compound & space group & system & theory & remark & result & measured \\
\hline
Rb2Au2I5Cl & Cm, No. 8 & - & mBJ & - & calculated bandgap 0.6 eV & - \\
SrCr2As2 & I4/mmm & +3.6% uniaxial strain along [001], other dimensions held & DFT-r2SCAN & doubtful: it relaxed to a cell whose proportions differ from the given one's by over 8% & net magnetization 0.0 μ_B/atom & - \\
Sc2AgTiN4 & P-6m2, No. 187 & - & PET-MAD-S 1.6 (machine-learned potential) & - & volume per atom 13 Å³ per atom & - \\
YScGaN3 & Pm, No. 6 & - & MACE-MPA-0 (machine-learned potential) & - & heat of formation -1.2 eV atom⁻¹ & - \\
K2NiF4-type Sr2HfO4 & - & - & DFT-PBEsol & - & heat of formation -3.3 eV atom⁻¹ & - \\
Al2Cu & P-3m1, No. 164 & (0001) in-plane biaxial strain of +2%, no out-of-plane cell relaxation & DFT-r2SCAN & - & calculated bandgap 0.0 eV & unstrained Al2Cu (Al2Cu type, I4/mcm): band gap = 0 eV (a metal, no gap) \\
Na2FeP2O7 & P-421m & - & DFT-r2SCAN & - & calculated lowest unoccupied minus highest occupied band energy on the Brillouin-zone sampling grid (can exceed the band gap, 0 if smaller than 0.1 eV) 1.08 eV & - \\
SnCdTeSe & Cm, No. 8 & constrained to the SnGeTeSe lattice & DFT-PBE & doubtful: the gap is so narrow that the bands may be crossed or inverted & calculated bandgap 0.0 eV & - \\
SiS2 (silicon(IV) sulfide) & Ibam, No. 72 & at p = 8 GPa & optB88-vdW & - & calculated direct gap Eg,dir 2.391 eV & - \\
Nb2CN & Imma, No. 74 & - & DFT (LDA) & doubtful: it includes the strain energy of another functional's geometry & energy relative to the ordered P4/mmm structure -11.96 meV/atom & - \\
Y2AlN3 & Immm & - & DFT-HSE06 & - & calculated bandgap 1.6 eV & - \\
VMoC2 & P4/mmm, No. 123 & - & PET-MAD-S 1.6 (machine-learned potential) & - & heat of formation -0.2 eV atom⁻¹ & - \\
MgZn2O3 & P3m1, No. 156 & (10-10) in-plane biaxial strain of +3%, no out-of-plane cell relaxation & DFT (LDA) & - & strain energy 19.76 meV/atom; average of the two in-plane principal stresses (tension taken as positive) 8.662 GPa & - \\
cubic potassium zinc trifluoride & - & uniaxial [001] strain of -0.75% & DFT-PBE & - & strain energy 0.385 meV/atom; uniaxial stress σ (positive in tension) -0.720 GPa & - \\
hcp gold & P63/mmc, No. 194 & (11-20) in-plane biaxial strain of +1.6%, no out-of-plane cell relaxation & DFT-PBE & - & calculated bandgap 0.0 eV & unstrained Au (Fm-3m): band gap = 0 eV (a metal, no gap) \\
AuBSe2 & P3m1 & -3% biaxial strain in the (0001) plane & PBE+D3(BJ) & - & volume per atom 18 Å³ per atom & - \\
calcite-type manganous carbonate & - & - & PBE0 & not the ground state & largest on-site spin moment 4.623 μB & ordered moment = 5 μB (calcite, for Mn) \\
trigonal tellurium & P3121, No. 152 & at p = 3 GPa & PBE+D3(BJ) & - & volume per atom 30 Å³ per atom & Te (P3121) at ambient pressure: volume = 33.99 Å³/atom (diffraction) \\
K2Mg2PSb & P3m1, No. 156 & - & DFT-PBE & - & heat of formation -0.4 eV atom⁻¹ & - \\
Na5MnF8 & C2/m, No. 12 & - & PBE+U & - & largest on-site spin moment 3.830 μB & - \\
hcp scandium & - & at p = 6 GPa & MACE-MPA-0 (machine-learned potential) & - & lowest optical-branch frequency at the BZ center (negative for an imaginary mode) 156.8 cm-1 & - \\
MnAl2B6 & R-3m, No. 166 & - & DFT (LDA) & - & net magnetization 0.1 μ_B/atom & - \\
beta′-AgZn & Pm-3m & - & rSCAN & doubtful: it includes the strain energy of another functional's geometry & heat of formation 0.0 eV atom⁻¹ & formation enthalpy = -6.27 kJ/mol (β-brass (B2), 298 K) \\
BaCaTi2O6 & Imm2, No. 44 & -1% equibiaxial strain in (100) & rigid-ion Morse (force field) & - & volume per atom 12 Å³ per atom & - \\